DFT results

Task: estimate the PBE+D3(BJ) result for In₂SeS in P6̄m2.
Answer: hole effective mass (harmonic mean over directions) 0.168 m₀, Hill-averaged shear modulus GH 16.63 GPa, Young's modulus E in the Hill approximation 42.01 GPa, second-order elastic constant C11 70.47 GPa and second-order elastic constant C12 24.66 GPa

Task: estimate the GGA-PBEsol result for TaNbO₅ in Pmn2₁ (ε_biax = -3% in the (001) plane).
Answer: longest O bond length in the first coordination shell 2.300 angstrom and ε⊥ (normal to the (001) plane) 2.670 %

Task: estimate the MACE-MPA-0 (machine-learned potential) result for RuPt in P4/mmm (keeping the FeRu lattice).
Answer: lowest zone-centre optic mode frequency (negative when imaginary) 238.3 cm⁻¹

Q: What does HSE06@PBE give for ZnAl₂GeN₄ in Pm (keeping the ZnAl₂SnN₄ lattice)?
A: The computed E_gap is 2.45 eV.

Q: What does LDA give for C (carbon) in R3̄m (ε_biax = -1.6% in the (0001) plane)?
A: The V/N is 8.5 A^3/atom.
When unstrained C (Fd-3m) is measured, the volume is 5.67 Å³/atom (293 K, diffraction).

Task: estimate the r²SCAN result for Ga₄TeSeS₂ in Fmm2.
Answer: unit cell dimension a 6.249 angstrom, lattice parameter b 10.94 angstrom, lattice parameter c 11.53 angstrom, ρ 4.631 g/cc, average nearest-neighbor distance 2.531 angstrom and d_min(S–first shell) 2.305 angstrom

Q: What does GGA-PBEsol give for HfTiSi₄ in Amm2 (+1.5% uniaxial deformation along [100], cell otherwise fixed)?
A: The density of states N(E) averaged over approximately EF ± 0.2 eV is 0.240 states/eV per atom, the energy relative to the unstrained structure is 2.850 meV/atom and the applied uniaxial stress (σ > 0 for tension) is 4.403 GPa.

Task: estimate the GGA-PBE result for ScPb₂TaO₆ in Amm2 (ε_biax = +3% in the (100) plane).
Answer: hole effective mass (harmonic mean over directions) 0.661 m₀, energy relative to the unstrained structure 9.394 meV/atom and mean in-plane stress (negative in compression) 3.363 GPa

Q: What does GGA-PBE give for Zn₂SSe in P3m1 (at 3 gigapascals)?
A: The unit cell dimension a is 3.890 angstrom, the lattice parameter c is 12.76 angstrom, the ρ is 4.803 g/cc, the average nearest-neighbor distance is 2.365 angstrom, the d_min(Se–first shell) is 2.414 angstrom and the longest Se bond length in the first coordination shell is 2.451 angstrom.

Q: What does GGA-PBE give for ZrTi3Si2Ge2 in Pmm2 (at 4 GPa)?
A: The longest Zr bond length in the first coordination shell is 3.059 angstrom and the relative change in volume ΔV/V0 is -3.607 %.

Task: estimate the GGA-PBEsol result for Ba₃B₂P₄ in P2₁2₁2₁ (remark: doubtful).
Answer: electron effective mass m* 0.67 m₀

Task: estimate the WC result for CoPd in R-3m (+0.75% biaxial strain in the (10-10) plane).
Answer: density of states N(E) averaged over approximately EF ± 0.2 eV 1.115 states/eV per atom, average electron speed at the Fermi level 3.508 10⁵ m/s, degree of spin polarisation around EF -74.09 % and largest local magnetic moment (spin contribution) 1.934 μ_B
Experiment gives unstrained CoPd (phase not stated) an ordered moment of 2 μB (for Co, neutron diffraction).